According to r2SCAN+rVV10, VAl2S4 (R-3m, rhombohedral) has a maximum local magnetic moment of 2.28 Bohr magnetons and an energy of the lowest non-ferromagnetic order relative to the ferromagnetic state of -112 meV per magnetic atom.
At the r2SCAN+U level, CuTiF6 (P-1) shows a maximum local magnetic moment of 0.84 Bohr magnetons, a magnetization of 0.00 T and an energy of the lowest non-ferromagnetic order relative to the ferromagnetic state of -0.8 meV per magnetic atom.
At the DFT (r2SCAN) level, Be4Ti3Si4 (Immm, orthorhombic) (remark: the magnetic order is undecided) shows a maximum local magnetic moment of 0.23 Bohr magnetons, a magnetization of 0.07 T, an abs(P(EF)) of 22 % and an energy of the lowest non-ferromagnetic order relative to the ferromagnetic state of 4 meV per magnetic atom.
At the DFT (r2SCAN) level, Sc2Se (P-3m1) shows a maximum local magnetic moment of 0.33 Bohr magnetons, a magnetization of 0.00 T, an abs(P(EF)) of 0.00 % and an energy of the lowest non-ferromagnetic order relative to the ferromagnetic state of -10 meV per magnetic atom.
According to hybrid DFT (HSE06), Bi2Mn2Sr (P-3m1, trigonal) has a maximum local magnetic moment of 4.54 Bohr magnetons and a magnetization of 0.00 T.
At the DFT (r2SCAN) level, Be8Ni4Co (I-42m, tetragonal) shows a maximum local magnetic moment of 1.40 Bohr magnetons, a magnetization of 0.00 T, an abs(P(EF)) of 0.00 % and an energy of the lowest non-ferromagnetic order relative to the ferromagnetic state of -5 meV per magnetic atom.
According to DFT (r2SCAN), Cs5V2Se6 (P1) (remark: the magnetic order is undecided) has a maximum local magnetic moment of 1.47 Bohr magnetons and a magnetization of 0.00 T.
According to r2SCAN+U, Ta2TiCoO8 (Cmmm, orthorhombic) has a maximum local magnetic moment of 2.61 Bohr magnetons, a magnetization of 0.00 T and an energy of the lowest non-ferromagnetic order relative to the ferromagnetic state of -4 meV per magnetic atom.
At the r2SCAN+U level, Ni2ZnO4 (I41/amd, tetragonal) (remark: the magnetic order is undecided) shows a maximum local magnetic moment of 0.99 Bohr magnetons, a magnetization of 0.34 T and an energy of the lowest non-ferromagnetic order relative to the ferromagnetic state of 2 meV per magnetic atom.
At the r2SCAN+U level, NbNiSbO6 (P-421m, tetragonal) shows a maximum local magnetic moment of 1.71 Bohr magnetons, a magnetization of 0.00 T and an energy of the lowest non-ferromagnetic order relative to the ferromagnetic state of -4 meV per magnetic atom.
When FeO (Fm-3m) is measured, the ordered moment is 4.03 μB (for Fe, for the composition Fe₀.₉₉O, at 8 K, by neutron diffraction, on a powder). According to r2SCAN+U, FeO (Ama2) has a maximum local magnetic moment of 3.45 Bohr magnetons, a magnetization of 0.00 T and an energy of the lowest non-ferromagnetic order relative to the ferromagnetic state of -32 meV per magnetic atom.
At the DFT (r2SCAN) level, vanadium tetraphosphide (C2/c, monoclinic) shows a maximum local magnetic moment of 1.62 Bohr magnetons, a magnetization of 0.00 T and an energy of the lowest non-ferromagnetic order relative to the ferromagnetic state of -145 meV per magnetic atom.
At the DFT (r2SCAN) level, Ta4CoSi (I422) shows a maximum local magnetic moment of 0.52 Bohr magnetons, a magnetization of 0.00 T, an abs(P(EF)) of 0.00 % and an energy of the lowest non-ferromagnetic order relative to the ferromagnetic state of -6 meV per magnetic atom.
According to DFT (r2SCAN), AlCo2Pr2 (C2/c, monoclinic) (remark: 4f moments left out) has a maximum local magnetic moment of 1.25 Bohr magnetons, a magnetization of 0.00 T, an abs(P(EF)) of 0.00 % and an energy of the lowest non-ferromagnetic order relative to the ferromagnetic state of -24 meV per magnetic atom.
In the lab, NiS (P63/mmc) shows an ordered moment of 1.66 μB (for Ni, 4.2 K, neutron powder diffraction). According to DFT (r2SCAN), nickel(II) sulfide (Pm-3m, cubic) (remark: the magnetic order is undecided) has a maximum local magnetic moment of 0.25 Bohr magnetons, a magnetization of 0.09 T, an abs(P(EF)) of 46 % and an energy of the lowest non-ferromagnetic order relative to the ferromagnetic state of 2 meV per magnetic atom.
At the DFT (r2SCAN) level, CoNi6Zn (Fm-3m) shows a maximum local magnetic moment of 2.12 Bohr magnetons, a magnetization of 0.77 T, an abs(P(EF)) of 62 % and an energy of the lowest non-ferromagnetic order relative to the ferromagnetic state of 48 meV per magnetic atom.